cubic antiperovskite Ca$_3$SnO (biaxially strained by -0.75% in the (111) plane) was studied in CHGNet 0.3.0 (machine-learned potential), where its cell volume per atom equals 22.8 Å^3/atom. Measurements on unstrained Ca3SnO (Pm-3m) find a volume of 22.59 Å³/atom (diffraction).
Ba$_2$IrNiO$_6$ [Fm$\bar{3}$m, no. 225] (biaxially strained by +2% in the (001) plane) was studied in DFT (PBEsol), where its spin polarization near E$_F$ equals 40.69 % and its largest local magnetic moment (spin contribution) equals 1.655 Bohr magnetons.
TeSeO$_4$ [Pmc2$_1$, no. 26] was studied in SCAN+rVV10, where its harmonic average of the effective mass of holes over crystal directions equals 1.933 mₑ.
Within r2SCAN meta-GGA, Al$_4$PAs$_2$Sb [R3m, no. 160] (pressure: 1.5 GPa) is found to have a computed band-gap energy of 0.67 eV.
CdLa$_3$O [Pm$\bar{3}$m, no. 221] (-1% axial strain in the [110] direction) was studied in r2SCAN+D3(BJ), where its cell volume per atom equals 25.7 Å^3/atom.
In2Ga3BN6 [Pmm2] was studied in HSE06 hybrid DFT, where its cell volume per atom equals 11.5 Å^3/atom.
Within PET-OMat-S (machine-learned potential), zinc-blende CdSe [F-43m] is found to have a Tr(κ$_L$)/3 at 300 K of 9.992 W m-1 K-1 and a Tr(κ$_L$)/3 at 300 K with zero isotopic mass variance of 10.28 W m-1 K-1. In the lab, CdSe (wurtzite, P63mc) shows a thermal conductivity of 6.2 W/(m K) (single crystal).
Y2PdN2 [I4/mmm] was studied in DFT (PBEsol), where its lowest optical-branch frequency at the BZ center (negative for an imaginary mode) equals 128.9 cm-1.